MEAM (force field) run on α-Ti (No. 194) finished: elastic constant C44 = 42.18 GPa, ν_H = 0.318, polycrystalline P-wave velocity = 6.148 km s⁻¹, transverse wave speed c_T in a polycrystalline solid = 3.176 km s⁻¹, Debye temperature derived from elastic moduli = 407.0 K; vs expt.: C44 46.7 GPa (hexagonal, single crystal, 293 K), Poisson's ratio 0.32 (commercially pure), longitudinal speed of sound 6070 m/s (298 K), transverse speed of sound 3.12 km/s (commercially pure), Debye temperature 426 K (hexagonal, approximate)
GGA-PBEsol run on CuIn2SbS2 (No. 119) finished: elastic constant C44 = 24.84 GPa, ν_H = 0.350, polycrystalline P-wave velocity = 4.016 km s⁻¹, transverse wave speed c_T in a polycrystalline solid = 1.927 km s⁻¹, Debye temperature derived from elastic moduli = 220.8 K
vdW-DF-cx run on GaNi2Al (No. 225) finished: elastic constant C44 = 112.7 GPa, ν_H = 0.342
vdW-DF-cx run on AlCo (Pm-3m), on the lattice of TiCo finished: elastic constant C44 = 109.9 GPa, max. atomic spin moment m_s = 0.000 μ_B, ν_H = 0.214, polycrystalline P-wave velocity = 6.410 km s⁻¹, transverse wave speed c_T in a polycrystalline solid = 3.868 km s⁻¹, Debye temperature derived from elastic moduli = 544.3 K; vs expt.: unstrained AlCo (Pm-3m): Debye temperature 630 K (calorimetric, adiabatic low-temperature calorimetry)
GGA-PBEsol run on half-Heusler TaFeSb (F-43m) finished: elastic constant C44 = 80.89 GPa, ν_H = 0.287, polycrystalline P-wave velocity = 5.243 km s⁻¹, transverse wave speed c_T in a polycrystalline solid = 2.865 km s⁻¹, Debye temperature derived from elastic moduli = 369.8 K
PET-OMat-S (machine-learned potential) run on Nb4ZrN5 (No. 166) finished: elastic constant C44 = 152.5 GPa, ν_H = 0.353, polycrystalline P-wave velocity = 6.934 km s⁻¹, transverse wave speed c_T in a polycrystalline solid = 3.301 km s⁻¹, Debye temperature derived from elastic moduli = 493.3 K
MACE-MPA-0 (machine-learned potential) run on La2TiGaO6 (P4/mmm) finished: elastic constant C44 = 81.96 GPa, ν_H = 0.308, polycrystalline P-wave velocity = 6.783 km s⁻¹, transverse wave speed c_T in a polycrystalline solid = 3.571 km s⁻¹, Debye temperature derived from elastic moduli = 517.0 K
MACE-MPA-0 (machine-learned potential) run on In2GaAlO6 (P-6m2) finished: elastic constant C44 = 99.54 GPa, ν_H = 0.300, polycrystalline P-wave velocity = 6.702 km s⁻¹, transverse wave speed c_T in a polycrystalline solid = 3.582 km s⁻¹, Debye temperature derived from elastic moduli = 525.8 K
PET-MAD-S 1.6 (machine-learned potential) run on MgCd4S5 (I-4) finished: elastic constant C44 = 24.90 GPa, ν_H = 0.379, polycrystalline P-wave velocity = 4.386 km s⁻¹, transverse wave speed c_T in a polycrystalline solid = 1.939 km s⁻¹, Debye temperature derived from elastic moduli = 223.5 K
Stillinger-Weber (force field) run on Hg2ZnSTe2 (P3m1) finished: elastic constant C44 = 16.89 GPa, ν_H = 0.372, polycrystalline P-wave velocity = 3.125 km s⁻¹, transverse wave speed c_T in a polycrystalline solid = 1.411 km s⁻¹, Debye temperature derived from elastic moduli = 155.8 K
CHGNet 0.3.0 (machine-learned potential) run on ZnGeN2 (No. 156) finished: elastic constant C44 = 25.02 GPa, ν_H = 0.340, polycrystalline P-wave velocity = 5.447 km s⁻¹, transverse wave speed c_T in a polycrystalline solid = 2.685 km s⁻¹, Debye temperature derived from elastic moduli = 391.8 K
PET-OMat-S (machine-learned potential) run on Mn3TeO6 (No. 146) finished: elastic constant C44 = 43.38 GPa, ν_H = 0.331, polycrystalline P-wave velocity = 6.058 km s⁻¹, transverse wave speed c_T in a polycrystalline solid = 3.047 km s⁻¹, Debye temperature derived from elastic moduli = 442.0 K
MACE-MPA-0 (machine-learned potential) run on Ni2SSe (No. 166) finished: elastic constant C44 = 53.36 GPa, ν_H = 0.336, polycrystalline P-wave velocity = 5.007 km s⁻¹, transverse wave speed c_T in a polycrystalline solid = 2.490 km s⁻¹, Debye temperature derived from elastic moduli = 343.1 K
PET-OMAD-S (machine-learned potential) run on LaAg3Si2 (No. 191) finished: elastic constant C44 = 24.93 GPa
SevenNet-l3i5 (machine-learned potential) run on PdCo5 (No. 187) finished: elastic constant C44 = 61.59 GPa
PET-OMat-S (machine-learned potential) run on Ta2VN3 (No. 174) finished: elastic constant C44 = 149.9 GPa
PET-OMAD-S (machine-learned potential) run on Hf3Zr3WN7 (No. 107) finished: elastic constant C44 = 82.53 GPa, ν_H = 0.290, polycrystalline P-wave velocity = 6.139 km s⁻¹, transverse wave speed c_T in a polycrystalline solid = 3.338 km s⁻¹, Debye temperature derived from elastic moduli = 493.5 K
MACE-MPA-0 (machine-learned potential) run on Mg4SnSiO8 (No. 156) finished: elastic constant C44 = 36.79 GPa, ν_H = 0.389, polycrystalline P-wave velocity = 5.821 km s⁻¹, transverse wave speed c_T in a polycrystalline solid = 2.480 km s⁻¹, Debye temperature derived from elastic moduli = 367.1 K
rigid-ion Morse (force field) run on TiO2 (No. 136), same cell size and shape as SnO2 finished: elastic constant C44 = 54.76 GPa, ν_H = 0.246, polycrystalline P-wave velocity = 7.294 km s⁻¹, transverse wave speed c_T in a polycrystalline solid = 4.235 km s⁻¹, Debye temperature derived from elastic moduli = 611.7 K; vs expt.: unstrained TiO2 (P42/mnm): longitudinal speed of sound 9.26 km/s (Voigt-Reuss-Hill average of measured elastic constants); unstrained TiO2 (rutile, P42/mnm): C44 123.8 GPa (single crystal), Poisson's ratio 0.278, transverse speed of sound 5.14 km/s (polycrystal), Debye temperature 781 K (from elastic constants, averaged acoustic velocities)
PET-OMat-S (machine-learned potential) run on Sc3InN4 (No. 123) finished: elastic constant C44 = 130.8 GPa, ν_H = 0.222, polycrystalline P-wave velocity = 8.103 km s⁻¹, transverse wave speed c_T in a polycrystalline solid = 4.847 km s⁻¹, Debye temperature derived from elastic moduli = 698.8 K
PET-OMat-S (machine-learned potential) run on Pb3C2Ge (P3m1) finished: elastic constant C44 = 18.81 GPa, ν_H = 0.342, polycrystalline P-wave velocity = 3.038 km s⁻¹, transverse wave speed c_T in a polycrystalline solid = 1.487 km s⁻¹, Debye temperature derived from elastic moduli = 173.7 K
PET-OMat-S (machine-learned potential) run on wurtzite GaSb (No. 186), same cell size and shape as AlSb finished: elastic constant C44 = 23.70 GPa, ν_H = 0.232, polycrystalline P-wave velocity = 3.849 km s⁻¹, transverse wave speed c_T in a polycrystalline solid = 2.273 km s⁻¹, Debye temperature derived from elastic moduli = 240.7 K; vs expt.: unstrained GaSb (F-43m): longitudinal speed of sound 4.3 km/s, transverse speed of sound 2.52 km/s, Debye temperature 265 K; unstrained GaSb (sphalerite, F-43m): Poisson's ratio 0.3
GFN1-xTB (tight binding) run on In3GaAl2P6 (P3m1) finished: elastic constant C44 = 26.76 GPa, ν_H = 0.310, empirical Vickers hardness estimate = 4.535 GPa, polycrystalline P-wave velocity = 5.384 km s⁻¹, transverse wave speed c_T in a polycrystalline solid = 2.824 km s⁻¹, Debye temperature derived from elastic moduli = 325.9 K
SevenNet-l3i5 (machine-learned potential) run on MgZnSi2O6 (No. 146) finished: elastic constant C44 = 58.41 GPa, ν_H = 0.288, polycrystalline P-wave velocity = 8.391 km s⁻¹, transverse wave speed c_T in a polycrystalline solid = 4.576 km s⁻¹, Debye temperature derived from elastic moduli = 725.5 K